PET-OMat-S (machine-learned potential) predicts that cubic Cr₃Au (space group Pm3̄n) has a Hill-averaged shear modulus G_H of 45.43 GPa, an aggregate Young's modulus Y (VRH) of 123.8 GPa, a c11 of 263.7 GPa, a c12 of 93.37 GPa, a c44 of 29.00 GPa and a Hill-averaged Poisson ratio of 0.363.
DFT (r2SCAN) gives Pd6SiSb (space group P4/mmm) a heat of formation of -0.37 eV/atom.
r²SCAN-L gives CaFeNiSi2 (space group I-4m2) a heat of formation of -0.51 eV/atom.
PET-OMAD-S (machine-learned potential) gives tetragonal Ta₈Mg (space group I4/mmm) a Hill-averaged shear modulus G_H of 31.45 GPa, an aggregate Young's modulus Y (VRH) of 88.36 GPa, a c11 of 170.1 GPa, a c12 of 146.5 GPa, a c13 of 144.2 GPa and a c33 of 186.7 GPa.
DFT (LDA) gives orthorhombic Nb₃ReS₆Se₂ (space group Imm2) (remark: doubtful: it includes the strain energy of another functional's geometry) a heat of formation of -1.09 eV/atom.
DFT (PBEsol) gives Y4Au3Zn (space group P4/mmm) (remark: without LO-TO splitting) a maximum zone-center phonon frequency (no LO-TO splitting) of 176 cm-1.
r²SCAN+rVV10 gives orthorhombic V₂SSe₃ (space group Pmn2₁) ((001) in-plane biaxial strain of +3%) a net spin moment of 0.37 μ_B/atom.
DFT (r2SCAN) gives tetragonal Rb₂Cd₂PBi (space group P4mm) a heat of formation of -0.40 eV/atom.
rSCAN predicts that orthorhombic In₄PAs₃ (space group Amm2) has a computed smallest valence-to-conduction band gap at the same k-point of 0.240 eV.
hybrid DFT (HSE06) predicts that tetragonal Fe₇Sn (space group I4/mmm) (at the lattice parameters of Fe₇Ge) has a DOS within ~0.2 eV of E_F of 0.473 states/eV per atom, a spin polarisation near the Fermi level of -54.83 % and a highest spin magnetic moment among all atomic sites of 3.083 μ_B.
GFN1-xTB (tight binding) gives WMo2Se6 (space group P-6m2) (+1.5% biaxial strain in the (0001) plane) (remark: doubtful: it relaxed to a cell whose proportions differ from the given one's by over 8%) an average electron effective mass of 1.03 m_e.
DFT (PBEsol) predicts that ZrPtGe4 (space group P2/m) has an a-axis lattice constant of 5.011 Å, a lattice parameter b of 3.029 Å, a unit cell dimension c of 7.141 Å, a crystal density of 8.838 g/cm^3, an average distance from each atom to its closest neighbor of 2.597 Å and a lattice parameter β (conventional cell) of 90.09 °.
DFT (r2SCAN) gives tetragonal Hf₂Ta₅ (space group I4/mmm) a computed E_gap of 0.00 eV.
BEEF-vdW gives Mn2Ga2AlIn (space group Cm) a DOS within ~0.4 eV of E_F of 0.556 states/eV per atom, a spin polarisation near the Fermi level of -11.86 % and a highest spin magnetic moment among all atomic sites of 1.793 μ_B.
hybrid DFT (HSE06) gives ceria (cerium(IV) oxide) (space group Fm3̄m) a computed smallest valence-to-conduction band gap at the same k-point of 3.775 eV. As measured, it has a smallest direct gap of 3.27 eV (cubic fluorite, powder, UV-vis absorption).
hybrid DFT (HSE06) gives rhombohedral Co₃Sn₄ (space group R3̄m) a DOS within ~0.2 eV of E_F of 0.223 states/eV per atom, a spin polarisation near the Fermi level of 18.55 % and a highest spin magnetic moment among all atomic sites of 1.732 μ_B.
r²SCAN+D3(BJ) predicts that orthorhombic NbMoSe₄ (space group Amm2) has a crystal density of 6.564 g/cm^3 and an average distance from each atom to its closest neighbor of 2.560 Å.
SevenNet-l3i5 (machine-learned potential) predicts that orthorhombic strontium pyrotantalate (space group Cmc2₁) has a volume per atom of 14.4 Å³/atom. Measurements on it find a volume of 13.84 Å³/atom (diffraction).
PET-OMat-S (machine-learned potential) gives La2FeCdO6 (space group R-3) a volume per atom of 13.7 Å³/atom.
DFT (r2SCAN) gives tetragonal SrTi₂HfO₆ (space group P4/mmm) (under an applied pressure of 4 GPa) a volume per atom of 11.3 Å³/atom.
DFT (r2SCAN) predicts that trigonal Hg₃SSe₂ (space group P3m1) has a crystal density of 7.683 g/cm^3, an average distance from each atom to its closest neighbor of 2.633 Å, an a-axis lattice constant of 4.317 Å, a unit cell dimension c of 21.21 Å and an avg. NN distance at the Hg site (4 neighbors) of 2.647 Å.
hybrid DFT (HSE06) predicts that tetragonal Rh₂ZnCoBi₈ (space group I4/mmm) has a lowest zone-centre optic mode frequency (negative when imaginary) of 41.88 cm-1.
DFT (r2SCAN) predicts that cubic SrGeH₆ (space group Fm3̄m) has a c44 of 5.66 GPa, a Hill-averaged Poisson ratio of 0.306, an isotropic aggregate V_P of 4.578 km/s, an aggregate shear-wave velocity V_S of 2.419 km/s and an elastic-constant Debye temperature T_D of 317.6 K.
hybrid DFT (HSE06) predicts that cubic copper(I) tetracyanoborate (space group P4̄3m) ((110) in-plane biaxial strain of -1%) has a crystal density of 1.851 g/cm^3, an average distance from each atom to its closest neighbor of 1.276 Å, a minimum distance from C to its nearest neighbors of 1.151 Å, a longest center-to-vertex distance in the C coordination polyhedron of 1.151 Å and an ε_⊥ (normal to the (110) plane) of 1.391 %. Experiment gives unstrained CuBC4N4 (P-43m) a density of 1.849 g/cm³ (from X-ray cell).
OFR2 gives monoclinic MgCd₂Hg₂Te₅ (space group C2/m) (under an applied pressure of 4 GPa) a DOS within ~0.2 eV of E_F of 0.416 states/eV per atom.
vdW-DF2 predicts that KTaO3 (space group Pm-3m) (+2.25% shear strain between [110] and [001]) has a computed smallest valence-to-conduction band gap at the same k-point of 2.675 eV. Experiment gives unstrained KTaO3 (Pm-3m) a smallest direct gap of 4.15 eV (295 K, spectroscopic ellipsometry).
SevenNet-l3i5 (machine-learned potential) predicts that hexagonal KYO₂ (space group P6₃/mmc) has a volume per atom of 16.5 Å³/atom.
AM05 gives cubic Sr₃SnSe (space group Pm3̄m) an isotropic aggregate V_P of 3.696 km/s, an aggregate shear-wave velocity V_S of 2.185 km/s and an elastic-constant Debye temperature T_D of 213.7 K.
DFT (r2SCAN) predicts that monoclinic SnTaO₃ (space group C2) (ε_biax = +1.6% in the (100) plane, all other strains zero) has an elastic strain energy of 3.252 meV atom⁻¹ and a mean in-plane stress (negative in compression) of 2.272 GPa.
DFT (PBEsol) gives rhombohedral Ga₃Al₂P₄Sb (space group R3m) (ε_biax = -2.25% in the (112̄0) plane, all other strains zero) an elastic strain energy of 12.79 meV atom⁻¹ and a mean in-plane stress (negative in compression) of -4.340 GPa.
DFT (PBEsol) predicts that orthorhombic Sc₂Ni₂Zn (space group Immm) (under an applied pressure of 6 GPa) has a DOS within ~0.2 eV of E_F of 0.608 states/eV per atom.
hybrid DFT (HSE06) gives orthorhombic Sc₃SbIn₂F₁₄ (space group Imm2) (under an applied pressure of 5 GPa) a computed smallest valence-to-conduction band gap at the same k-point of 4.894 eV.